Calculated properties

Within HSE06, monoclinic CaLaAlGaSi2 in C2/m is found to have an average volume per atom of 22.3 Å3/atom.
Within r2SCAN+D3(BJ), tetragonal LiBiOSe in P4/nmm (-2.25% biaxial strain in the (001) plane) is found to have an average volume per atom of 17.0 Å3/atom.
Within HSE06, tetragonal zinc lanthanum nitride (ZnLa2N2) in I4/mmm is found to have an average volume per atom of 18.1 Å3/atom.
tetragonal cesium rubidium cadmium phosphide (CsRbCd2P2) in P4mm (+0.8% biaxial strain in the (001) plane) was studied in PBEsol0+SOC, where its average volume per atom equals 28.0 Å3/atom.
Within PBEsol, AgInSnO4 in I-4 is found to have an average volume per atom of 18.0 Å3/atom.
tetragonal TiMoIr3Co3 intermetallic in P-4m2 was studied in BLYP, where its average volume per atom equals 13.8 Å3/atom.
Au3GeS4 in I-42m was studied in MACE-MPA-0 (machine-learned potential), where its average volume per atom equals 22.3 Å3/atom.
Within r2SCAN, tetragonal strontium copper oxide (Sr2CuO4) in I4/mmm (at 16 GPa) is found to have an average volume per atom of 11.7 Å3/atom.
HfTiRh6 in P4/mmm was studied in HSE06, where its average volume per atom equals 14.3 Å3/atom.
Within r2SCAN+rVV10, monoclinic HgCN2 in P2_1/c is found to have an average volume per atom of 15.0 Å3/atom. Experimentally, HgCN2 (P21/c) has a volume of 15.25 Å³/atom (diffraction).
hexagonal Li3Sb was studied in PBEsol, where its average volume per atom equals 19.3 Å3/atom. Measurements on it find a volume of 19.88 Å³/atom (diffraction).
InSbS4 in P2/m was studied in LDA, where its average volume per atom equals 21.5 Å3/atom.
Within r2SCAN, orthorhombic Hf3ZrTi2Au3Cu3 in Cmm2 (+1.2% uniaxial strain along [001]) is found to have an average volume per atom of 17.3 Å3/atom.
Within PBEsol, tetragonal Nb3Sc2Zn intermetallic in P4/mmm is found to have an average volume per atom of 18.2 Å3/atom.
Within PET-MAD-S 1.6 (machine-learned potential), B2 PdIn (-1% biaxial strain in the (111) plane) is found to have an average volume per atom of 17.3 Å3/atom.
orthorhombic HfNb5 intermetallic in Cmmm (at 7.5 GPa) was studied in r2SCAN+SOC, where its average volume per atom equals 17.8 Å3/atom.